Ru2Ir, (0001) film, ≈13-Å-thick layer, film plane {111} in the underlying cubic frame; DFT (PBEsol); cell length a 2.675 angstrom; mean distance to the closest neighbouring atom 2.638 angstrom; vertical height h between the lowest and highest atoms 10.85 angstrom
GaAlInP3 (No. 156), Hg-on-Al substitution, 1-in-4 replacement; DFT (PBEsol); cell length a 3.961 angstrom; unit-cell parameter c 9.797 angstrom; average bond length at the dopant site (4 nearest neighbors) 2.512 angstrom; relative variation of the volume per atom 1.195 %
GdB3O6 (C2/c); DFT (PBEsol); cell length a 9.643 angstrom; unit-cell parameter b 8.010 angstrom; unit-cell parameter c 6.210 angstrom; vs experiment: b = 8.023 Å (single crystal, single-crystal X-ray diffraction, on the paper's own axes)
BaCaSi4 (P2/m); DFT (PBE); cell length a 5.201 angstrom; unit-cell parameter b 4.010 angstrom; unit-cell parameter c 6.864 angstrom
WTiTe4 (No. 187); rev-vdW-DF2; cell length a 3.619 angstrom; unit-cell parameter c 13.85 angstrom
potassium tetrafluoroiodate (No. 69), S-on-I substitution, 1-in-4 replacement; DFT (r2SCAN); cell length a 8.894 angstrom; unit-cell parameter b 8.854 angstrom; unit-cell parameter c 11.15 angstrom; average bond length at the dopant site (4 nearest neighbors) 1.782 angstrom; relative variation of the volume per atom -2.718 %
LaY3Se4 (No. 221), Sr-on-La substitution, dopant: Sr, 25%; DFT (r2SCAN); cell length a 5.862 angstrom; average bond length at the dopant site (6 nearest neighbors) 2.916 angstrom; relative variation of the volume per atom 0.325 %
ZnI2 (P-3m1); rev-vdW-DF2; cell length a 4.054 angstrom; unit-cell parameter c 6.744 angstrom; calculated density 5.523 g/cc; mean distance to the closest neighbouring atom 2.855 angstrom; average distance between Zn and its 6 nearest neighbours 2.855 angstrom; vs experiment: a = 4.25, c = 6.54 Å (CdI2 type), density 4.7 g/cm³ (CdI2 type)
magnesium oxide (No. 225); DFT (PBE); cell length a 4.256 angstrom; calculated density 3.473 g/cc; mean distance to the closest neighbouring atom 2.128 angstrom; shortest interatomic contact 2.128 angstrom; vs experiment: a = 4.21 Å (powder, X-ray diffraction), density 3.58 g/cm³ (magnesia)
SnGeSi (No. 6); DFT (PBE); cell length a 5.957 angstrom; unit-cell parameter b 4.211 angstrom; unit-cell parameter c 12.66 angstrom
ordered Mg0.75Cd0.25F2 (No. 47); DFT (PBEsol); cell length a 3.150 angstrom; unit-cell parameter b 6.785 angstrom; unit-cell parameter c 6.810 angstrom
NbWS2Se2 (No. 187), P-on-S substitution, dopant: P, 12.5%; PBE+D3(BJ); cell length a 3.282 angstrom; unit-cell parameter c 12.26 angstrom; average bond length at the dopant site (3 nearest neighbors) 2.447 angstrom; relative variation of the volume per atom -0.694 %
fluorite-type ScH2 (Fm-3m); DFT (r2SCAN); cell length a 4.772 angstrom; vs experiment: a = 4.783 Å (fluorite type)
BiSb3S2Te4 (Cm), In substituting for Sb (site 3 of 3), 1 in 9; PBE+D3(BJ); cell length a 7.222 angstrom; unit-cell parameter b 4.171 angstrom; unit-cell parameter c 19.37 angstrom; average bond length at the dopant site (3 nearest neighbors) 2.625 angstrom; relative variation of the volume per atom -0.447 %
ordered In0.5Al0.5N (No. 8), Pb-on-Al substitution (site 1 of 3), 1-in-9 replacement; DFT (PBE); cell length a 12.47 angstrom; unit-cell parameter b 3.375 angstrom; unit-cell parameter c 8.066 angstrom; average bond length at the dopant site (4 nearest neighbors) 2.278 angstrom; relative variation of the volume per atom 3.722 %
ordered W0.75Mo0.25SSe (No. 25); rev-vdW-DF2; cell length a 3.234 angstrom; unit-cell parameter b 12.73 angstrom; unit-cell parameter c 5.603 angstrom